In3PAsSb [Imm2]
functional: r2SCAN+D3(BJ)
remark: doubtful: the gap is so narrow that the bands may be crossed or inverted
calculated E_gap: 0.09 eV

PtAs2 [C2/c]
functional: PBE
remark: doubtful
directionally averaged hole effective mass (harmonic mean): 1.008 mₑ

NaAgSe [P4/nmm], 1 + 1 superlattice
functional: r²SCAN
E_form: -0.67 eV/atom

PdPtNi2Ge4 [Pm], 1 + 1 superlattice
functional: PBE
E_form: -0.38 eV/atom

HfZrSnSiO8 [I-4m2], 1 + 1 superlattice
functional: r²SCAN
E_form: -3.01 eV/atom

WMoSe2S2 [P-6m2], 2 + 2 superlattice
functional: GW (G0W0 from PBE)
calculated E_gap: 1.07 eV
observed: WMoSe2S2 (alloy, P63/mmc): optical gap 1.74 eV (nanostructure, UV-Vis absorbance)

HfTiZr2N4 [Cm], 1 + 1 superlattice
functional: PBEsol
D(E) averaged from about 0.4 eV below to about 0.4 eV above E_F: 0.376 states/eV per atom

In2SeS, free-standing 2D crystal, two layers, parallel, Se over a hollow
functional: r2SCAN+D4
remark: doubtful
valence band maximum below the vacuum level: 6.27 eV

ScRu3C [Pm-3m]
functional: PBE
E_form: -0.30 eV/atom

dibismuth tritelluride (Bi2Te3), free-standing 2D crystal, two layers, parallel, Te over a deeper Te
functional: MACE-MPA-0+D3(BJ) (machine-learned potential)
adhesion energy between the two layers: 0.492 J/m2

GeBi2SeTe3, free-standing 2D crystal, two layers, turned 180°, Se over Bi
functional: HSE03
remark: doubtful: the step to a band edge, which was taken from another method's bands, may not hold here
work function: 4.11 eV

Cd3ZnS2TeSe [Pm], 1 + 1 superlattice
functional: PBE
E_form: -0.59 eV/atom